Calculated properties

rock-salt lanthanum bismuthide; PBEsol; density: 8.20 g/cm³; electronic DOS g(E_F): 0.14 per eV per atom
crystal of ZnTe grown at anion share 1 and a temperature of 680 °C, with lithium doping of 10^17.65 per cm³; VASP (PBEsol); log10 of the p-type carrier density in 1/cm³: 18.75; acceptor level above the valence band maximum: 0.0447 eV; log₁₀(solubility/cm⁻³): 20.50; dopant chemical potential relative to saturation: -0.748 eV
CsLiWO4 (cesium lithium tungstate) in #216, (110) surface, against: GaAs; r²SCAN+rVV10; E_vac − E_VBM (semilocal DFT): 7.56 eV; semi-local DFT electron affinity (EA): 2.72 eV
bcc niobium(110) surface; PBE; electron work function: 4.50 eV; vs measured: work function = 4.63 eV ((110) face)
Ba2Ru2HgAs2 in #38; r²SCAN+rVV10; formation energy: -0.74 eV/atom
α-pentatantalum trisilicide(321) surface in #140; r2SCAN; surface energy σ: 2.66 J/m^2
SrHgSnS4 in #82; r2SCAN; mean atomic volume: 26.5 Å³ per atom
SiH3(NHMe), 300 °C; our DFT code (PBE-D3); TS energy on the oxide surface: 0.23 eV; energy change for the reaction on oxide: -0.52 eV; log10 of the saturation exposure for the hole, in Pa·s: 3.70